[PBE+U] BaBi2Ni2O7 [#155]: largest spin moment on one atom = 2.040 μB
[LDA+U] Li2NiMn3O8 [#166], biaxial ε_∥ = -0.5%, (0001) plane (remark: not the ground state): largest spin moment on one atom = 3.065 μB [measured: LiNi0.5Mn1.5O4 (P4332): ordered moment = 2.8 μB (for Mn, at 5 K, by neutron diffraction, on a powder)]
[PBEsol] Ni4TiSnO8 [F-43m] (remark: not the ground state): largest spin moment on one atom = 1.508 μB
[HSE06] CdCoSe2 [#8]: largest spin moment on one atom = 2.487 μB
[PBEsol] cubic perovskite KCoF3: largest spin moment on one atom = 2.524 μB [measured: ordered moment = 3.3 μB (perovskite, for Co)]
[r2SCAN] Mn6PbGeC2 [#123]: largest spin moment on one atom = 3.241 μB
[PBE+U] BaCoNiF6 [Cc]: largest spin moment on one atom = 2.790 μB
[PBE+U] Sr3Mn2O5F2 [I4/mmm]: largest spin moment on one atom = 3.680 μB
[LDA] CoF2, 2D sheet: largest spin moment on one atom = 2.613 μB
[PBEsol+U] LiMnNbO4 [P4322]: largest spin moment on one atom = 4.593 μB
[PBE+U] Ba2VCrO5 [#9]: largest spin moment on one atom = 2.810 μB
[HSE03] NaMnO2 [#2], under uniaxial strain of +1% in the [001] direction: largest spin moment on one atom = 3.301 μB [measured: unstrained NaMnO2 (P-1): ordered moment = 2.92 μB (for Mn, neutron powder diffraction)]